Computed values

With r2SCAN, we obtain for Ba2CaSnSe2S2 (P2/m) a formation energy of -1.85 eV/atom. With r2SCAN, we obtain for cubic LiYPdSi (F-43m) a volume of 16.6 Å³/atom. Calculations on tetragonal TiVSi (P4/nmm) with HSEsol yield a density of states within about 0.2 eV of the Fermi level of 0.416 states/eV per atom. With HSEsol+SOC, we obtain for monoclinic ZnSnAsSb (Cc) a computed band gap of 0.21 eV. Calculations on monoclinic Pt3GeSi2 (Cm) with r2SCAN yield a volume of 16.3 Å³/atom. Calculations on rhombohedral InGa2BP4 (R3m) (+0.5% biaxial strain in the (0001) plane) with GFN1-xTB (tight binding) yield a volume of 20.8 Å³/atom. With PBEsol, we obtain for tetragonal BaCdAsH (P4/nmm) a volume of 22.0 Å³/atom. Calculations on rhombohedral molybdenum disulphide (R-3m) (on the lattice of HfS2) with r2SCAN+rVV10 yield a lowest optical phonon at the zone centre (negative if imaginary) of 193.0 cm⁻¹. Calculations on tetragonal ordered Zn0.5Cd0.5O (P4/mmm) (+3.6% uniaxial strain along [001], other dimensions held) with MACE-MPA-0 (machine-learned potential) yield a lowest optical phonon at the zone centre (negative if imaginary) of -170.1 cm⁻¹. Calculations on Mg3Ru (P63/mmc) with MACE-MPA-0 (machine-learned potential) yield an elastic constant C44 of 29.58 GPa, a Poisson's ratio (Hill average) of 0.330, a longitudinal speed of sound in a polycrystal of 5.173 km/s, a transverse speed of sound in a polycrystal of 2.604 km/s and an elastic Debye temperature of 334.9 K. Calculations on orthorhombic Si3CSn2 (Imm2) with mBEEF yield a density of states within about 0.2 eV of the Fermi level of 0.097 states/eV per atom. Calculations on hexagonal YPdP (P63/mmc) (+1% biaxial strain in the (0001) plane) with HSE06 yield an energy relative to the unstrained cell of 3.652 meV/atom and a mean in-plane stress, positive in tension of 3.053 GPa. Calculations on tetragonal Co2NiAl (P4/mmm) (-3% uniaxial strain along [110], other dimensions held) with HSE06 yield a density of states within about 0.2 eV of the Fermi level of 0.266 states/eV per atom, a spin polarisation near the Fermi level of 1.05 %, a largest spin moment on one atom of 1.964 μB, an energy relative to the unstrained cell of 14.08 meV/atom and a uniaxial stress, positive in tension of -13.62 GPa. Calculations on Pt3Al (Pm-3m) (-2.25% uniaxial strain along [111], other dimensions held) with mBEEF yield a density of states within about 0.2 eV of the Fermi level of 0.545 states/eV per atom, a mean Fermi velocity of 4.150 10⁵ m/s, an energy relative to the unstrained cell of 11.02 meV/atom and a uniaxial stress, positive in tension of -11.56 GPa. Calculations on RbCl2 (C2/m) (on the lattice of CsCl2) with HSE06 yield a computed band gap of 4.33 eV. Calculations on tetragonal BaAu3Ge (I4mm) with optB86b-vdW yield a density of states within about 0.2 eV of the Fermi level of 0.433 states/eV per atom. Calculations on Ti3Al (Pmmn) with r2SCAN yield a formation energy of -0.30 eV/atom. Experimentally, Ti3Al (ε) has a formation enthalpy of -110 kJ/mol, or -0.286 eV/atom. Calculations on Ti2AuNi3Al2 (P-4m2) with HSE06 yield a formation energy of -0.56 eV/atom. Calculations on tetragonal InAl2PAs2 (I-4m2) (-1% uniaxial strain along [110]) with WC yield a computed band gap of 1.10 eV. With r2SCAN+D3(BJ), we obtain for trigonal SnMo3S2Se6 (P3m1) a density of 6.232 g/cm³, a mean distance to the nearest neighbour of 2.540 Å, a lattice constant a of 3.358 Å, a lattice constant c of 25.77 Å and a mean distance from the Sn site to its 6 nearest neighbours of 2.671 Å. Calculations on Hf3TaO (Pm-3m) (+4.5% uniaxial strain along [110], other dimensions held) with PET-OMat-S (machine-learned potential) yield a lowest optical phonon at the zone centre (negative if imaginary) of 84.52 cm⁻¹. Calculations on orthorhombic BeHgMnTe3 (Imm2) with revPBE0 (remark: not the ground state) yield a computed band gap of 2.04 eV. Calculations on tetragonal Pb4CdS5 (I4) with MACE-MPA-0 (machine-learned potential) (remark: without LO-TO splitting) yield a highest zone-center phonon of 222 cm-1. With MACE-MPA-0 (machine-learned potential), we obtain for K2SrSiO4 (I-42m) (remark: without LO-TO splitting) a highest zone-center phonon of 810 cm-1. With PBEsol, we obtain for monoclinic Zr2TaN3 (C2/m) a density of states within about 0.4 eV of the Fermi level of 0.362 states/eV per atom and a highest zone-centre vibration of the computed cell of 570.5 cm⁻¹. With HSE06+BSE, we obtain for MgZnO2 (P4/nmm) (at 1.5 GPa) a refractive index at 589 nm with excitons of 1.996. Calculations on orthorhombic AuAg (Pmma) with r2SCAN yield a lattice constant a of 4.813 Å, a lattice constant b of 2.851 Å, a lattice constant c of 5.077 Å, a density of 14.53 g/cm³ and a mean distance to the nearest neighbour of 2.851 Å. With rVV10, we obtain for bcc sodium (-2.25% biaxial strain in the (111) plane, other dimensions held) a density of states within about 0.2 eV of the Fermi level of 0.431 states/eV per atom, a mean Fermi velocity of 11.02 10⁵ m/s, a Drude plasma energy (mean over directions) of 6.314 eV, a Drude plasma energy (in the basal plane) of 6.316 eV, a Drude plasma energy (along c) of 6.310 eV and a resistivity times mean free path, ρλ (mean over directions) of 13.12 10⁻¹⁶ Ω m². In the lab, unstrained Na (Im-3m) shows a plasma energy of 5.7 eV (by fitting optical data) and a plasma energy of 5.91 eV (from optical plasma edge, core polarisation neglected). In the lab, unstrained Na (bcc, Im-3m) shows a plasma energy of 5.71 eV (optical). With r2SCAN, we obtain for tetragonal Cs3Ag2Cl2Br3 (I4/mmm) a lowest optical phonon at the zone centre (negative if imaginary) of 15.91 cm⁻¹, a mean electronic relative permittivity of 2.884, a long-wavelength refractive index (mean over directions) of 1.698 and a birefringence (extraordinary less ordinary index) of -0.033. With LAK, we obtain for monoclinic YAgSn2S4 (P2/m) (remark: doubtful) an electron effective mass of 0.50 m_e. With r2SCAN+D4, we obtain for orthorhombic ordered In0.25Al0.75Sb (Pmm2) (+1.6% uniaxial strain along [100]) an energy relative to the unstrained cell of 1.883 meV/atom and a uniaxial stress, positive in tension of 1.229 GPa. With r2SCAN+rVV10, we obtain for orthorhombic Ag5Au (Pmmm) a volume of 17.0 Å³/atom.